compound, symmetry, case, expt., theory, remark, result
Nb3VSe8, P-6m2, -, -, HSE06+D3(BJ), -, density of states within about 0.4 eV of the Fermi level 0.241 states/eV per atom; spin polarisation near the Fermi level -35.58 %; largest spin moment on one atom 1.321 μB
La4NiPdSn8 intermetallic, No. 8, -, -, DFT (r2SCAN), -, volume 26.9 Å³ per atom
zirconium tantalum carbide ZrTa2C3, No. 71, -, -, DFT (PBEsol), -, formation energy -0.78 eV per atom
magnesium cadmium zinc sulfide Mg3Cd2ZnS6, No. 115, -, -, hybrid DFT (HSE06), -, calculated band gap 3.32 eV
TiV4Mo intermetallic, No. 216, -, -, hybrid DFT (HSE06), -, formation energy -0.03 eV per atom
cerium gold silicide CeAu2Si2, No. 139, -, volume 19.16 Å³/atom (diffraction), PET-OMat-S (machine-learned potential), -, volume 19.4 Å³ per atom
GeSi6C, Amm2, +1.5% uniaxial strain along [001], -, DFT (r2SCAN), -, lattice constant a 3.653 Å; lattice constant b 7.369 Å; lattice constant c 10.59 Å; density 2.951 g/cm³; mean distance to the nearest neighbour 2.151 Å; shortest distance from Ge to its first shell of neighbours 2.299 Å
SiTe2, Pa-3, -1.6% uniaxial strain along [111], -, HISS, -, calculated band gap 0.00 eV
C12H4N4S3, No. 33, P = 1.5 GPa, -, rVV10, -, lowest optical phonon at the zone centre (negative if imaginary) 26.82 cm⁻¹
cadmium diarsenide, No. 98, biaxially strained by +1% in the (110) plane, -, DFT (r2SCAN), -, volume 25.8 Å³ per atom
scheelite-type lutetium orthovanadate, No. 88, +0.8% uniaxial strain parallel to [100], unstrained LuVO4 (I41/amd): band gap 3.87 eV (luminescence excitation spectra), hybrid DFT (HSE06), -, calculated band gap 4.10 eV
cesium thallium scandium chloride Cs2TlScCl6, No. 123, -, -, LAK, -, density of states within about 0.2 eV of the Fermi level 0.173 states/eV per atom
Ca4Sb2S, I-42d, +0.5% biaxial strain in the (001) plane, -, HSE12s, -, calculated band gap 1.74 eV
manganese germanide Mn8Ge, No. 139, -, -, hybrid DFT (HSE06), -, density of states within about 0.2 eV of the Fermi level 0.514 states/eV per atom
Hf2PtSe3Te3, Cm, -0.8% uniaxial strain along [100], -, rev-vdW-DF2, -, "energy relative to the unstrained cell 0.191 meV/atom; uniaxial stress, positive in tension -0.251 GPa"
Si2GeC3, No. 8, "+1.6% (100) biaxial strain, out-of-plane dimension fixed", -, DFT (r2SCAN), doubtful, energy relative to the unstrained cell 9.666 meV/atom
BTe, Fmm2, -, -, TASK, doubtful, hole mass (harmonic mean over directions) 0.262 m_e
NiTi2Te4, C2/m, -, -, DFT (PBEsol), -, formation energy -0.61 eV per atom
Y2IrZn, P4/mmm, -, -, r²SCAN-L, -, volume 21.3 Å³ per atom
Mn2Fe3Ni2 intermetallic, No. 107, biaxially strained by -1% in the (110) plane, -, DFT (r2SCAN), "doubtful: the average over energy may be far from the value at the Fermi level itself, and can even change the other way", density of states within about 0.2 eV of the Fermi level 0.864 states/eV per atom
manganese tin germanide Mn2SnGe, No. 107, biaxially strained by +2% in the (001) plane, -, HISS, -, calculated band gap 0.00 eV
Ba3SrTaNbO9, No. 156, biaxially strained by +2% in the (0001) plane, -, DFT (r2SCAN), -, "energy relative to the unstrained cell 6.925 meV/atom; mean in-plane stress, positive in tension 3.678 GPa"
NaBrF2, No. 166, biaxially strained by -2.4% in the (0001) plane, -, DD-RSH-CAM, -, calculated band gap 5.77 eV
La2OS2, No. 129, -, -, r²SCAN+D3(BJ), doubtful: the cell is unstable against strain in DFT, elastic constant C11 136.1 GPa; elastic constant C12 47.68 GPa; elastic constant C13 43.14 GPa; elastic constant C33 99.72 GPa; elastic constant C44 -9.91 GPa